F6MoRa in R-3m, no. 166, chlorine substitutional on fluorine (ClF), 1/18 substitution
functional: PBEsol
net spin moment of the cell: 6 μB
largest spin moment on one atom: 1.240 μB

AlFeLa2O6 in I4/m, no. 87, (100) facet, thickness t = 10.8 Å
functional: WC
remark: not the ground state
largest spin moment on one atom: 3.999 μB

B2Fe4Nb in Cmmm, no. 65
functional: HSE06
density of states within about 0.2 eV of the Fermi level: 0.361 states/eV per atom

CoMnO4 in C2/m, no. 12, iron substitutional on manganese (FeMn), 1/6 substitution
functional: rVV10
remark: doubtful: the moment doesn't fit the electron count, so bands are partly filled on this k-mesh
density of states within about 0.4 eV of the Fermi level: 0.551 states/eV per atom
spin polarisation near the Fermi level: 40.43 %
net spin moment of the cell: 12.87 μB
largest spin moment on one atom: 2.498 μB

CuNi4P3Y2 in P-4m2, no. 115
functional: HISS
density of states within about 0.4 eV of the Fermi level: 0.288 states/eV per atom

S3SeSnTi, neutral sulfur vacancy defect (VS) (site 2 of 3) in a sheet, supercell size: 36 atoms
functional: r2SCAN
height between the outermost atoms: 3.129 Å
mean outward shift of the defect site's first shell of neighbours: 0.394 Å
largest shift of a host atom: 0.429 Å

BaF6V2 in P-31m, no. 162, (10-11) facet, thickness t = 14.3 Å
functional: HSE06
remark: not the ground state
surface energy: 0.50 J/m²

N2VY in P63/mmc, no. 194, (11-20) facet, thickness t = 4.6 Å
functional: optPBE-vdW
work function: 3.18 eV

dicopper tin trisulfide in Imm2, no. 44, (010) facet, thickness t = 5.7 Å
functional: HSEsol
remark: doubtful: this k-mesh is coarse for a metal
ionization potential: 5.89 eV
experiment: Cu2SnS3 (Cc): ionisation energy 5.18 eV (powder, photoemission yield spectroscopy)

CsNa2P in Pmmn, neutral H interstitial, 32-atom cell, from the pure elements
functional: HSE06
remark: doubtful: it includes the strain energy of another functional's geometry
formation energy: 0.53 eV

Mg2Zn3SSe4 in Imm2, (100) surface, 8.0 Å film
functional: PBEsol
surface energy: 0.44 J/m²

ordered CdS0.4Se0.6 in Imm2, no. 44, (100) facet, thickness t = 6.3 Å
functional: r2SCAN
electron affinity: 3.99 eV